DFT results

rhombohedral Hf3Zr2N5 [R-3m, No. 166], (0001) in-plane biaxial strain of +2%
functional: GGA-PBE
volume: 12 Å³/atom

rock-salt AgCl [Fm-3m]
functional: GGA-PBE
volume: 22 Å³/atom
experimental value: volume 21.33 Å³/atom (diffraction)

SrPbZrTiO6 [Pmm2], +1.5% uniaxial strain along [001]
functional: GGA-PBE
volume: 14 Å³/atom

monoclinic CoNiGeSi [Pm, No. 6], under uniaxial strain of -1% in the [001] direction
functional: GGA-PBE
volume: 13 Å³/atom

HfSe2 [I-42d]
functional: MACE-MPA-0 (machine-learned potential)
volume: 34 Å³/atom

hexagonal NbCu2 [P6422, No. 181], at 1.5 gigapascals
functional: GGA-PBE
volume: 14 Å³/atom

monoclinic HfTi3N4 [C2/m, No. 12]
functional: GGA-PBE
volume: 10 Å³/atom

tetragonal YSc4Al2N7 [I4mm, No. 107], (100) in-plane biaxial strain of -0.8%
functional: GGA-PBE
volume: 11 Å³/atom

hexagonal ScNi5 [P6/mmm, No. 191]
functional: RPBE
volume: 13 Å³/atom
experimental value: volume 12.34 Å³/atom (diffraction)

cubic CsRbO [F-43m, No. 216], (001) in-plane biaxial strain of -0.5%
functional: r²SCAN
volume: 28 Å³/atom

hexagonal MoRu9 [P-6m2, No. 187], (0001) in-plane biaxial strain of -1.5%
functional: GGA-PBEsol
volume: 13 Å³/atom

trigonal Ga5AlP6 [P3m1, No. 156]
functional: GGA-PBE
volume: 21 Å³/atom

orthorhombic FePtNi2 [Pmmm, No. 47]
functional: GGA-PBEsol
volume: 12 Å³/atom

monoclinic PdPtGeSi [Pm, No. 6], under uniaxial strain of -3.6% in the [001] direction
functional: MACE-MPA-0 (machine-learned potential)
volume: 16 Å³/atom

rhombohedral HgCuTa2O6 [R32, No. 155]
functional: MACE-MPA-0 (machine-learned potential)
volume: 12 Å³/atom

orthorhombic MoAg [Cmmm, No. 65], under uniaxial strain of +2.4% in the [100] direction
functional: MACE-MPA-0 (machine-learned potential)
volume: 17 Å³/atom

orthorhombic YGa3N4 [Cmmm, No. 65]
functional: GGA-PBE
volume: 11 Å³/atom

rhombohedral SiC [R-3m, No. 166], under uniaxial strain of +1.6% in the [11-20] direction
functional: GGA-PBE
volume: 11 Å³/atom
experimental value: unstrained SiC (R3m): volume 10.36 Å³/atom (diffraction)

2H-CuScO2
functional: GGA-PBE
volume: 13 Å³/atom
experimental value: volume 12.77 Å³/atom (50 K, diffraction)

tetragonal Fe5Co4Pt [P4/mmm, No. 123]
functional: r²SCAN
volume: 12 Å³/atom

rocksalt YSb
functional: PET-OMAD-S (machine-learned potential)
volume: 29 Å³/atom
experimental value: volume 29.28 Å³/atom (diffraction)

orthorhombic AlB3N3P [Pmm2, No. 25]
functional: PBE+D3(BJ)
volume: 11 Å³/atom

orthorhombic InGaP2 [Pmmn, No. 59]
functional: PET-OMat-S (machine-learned potential)
volume: 19 Å³/atom

rhombohedral AgBiO2 [R-3m, No. 166], (0001) in-plane biaxial strain of +0.5%
functional: GGA-PBE
volume: 19 Å³/atom

ZrNiAl [P-62m]
functional: GGA-PBE
volume: 16 Å³/atom

Au [Im-3m]
functional: revPBE
volume: 19 Å³/atom
experimental value: Au (Fm-3m): volume 16.88 Å³/atom (293 K, diffraction)

Co2TaNbO8 [C2/m]
functional: PBE+U
volume: 12 Å³/atom

orthorhombic Cs5Cl3Br2 [Cmmm, No. 65], under uniaxial strain of +2% in the [010] direction
functional: vdW-DF-cx
volume: 36 Å³/atom

BiSb3Se2Te4 [R3m]
functional: rev-vdW-DF2
volume: 31 Å³/atom

W3Pt [Pm-3m]
functional: LDA
volume: 15 Å³/atom

trigonal HfW2CN2 [P3m1, No. 156]
functional: GGA-PBEsol
volume: 11 Å³/atom

tetragonal LuNi2Ga2C [I4/mmm, No. 139]
functional: SevenNet-0 (machine-learned potential)
volume: 15 Å³/atom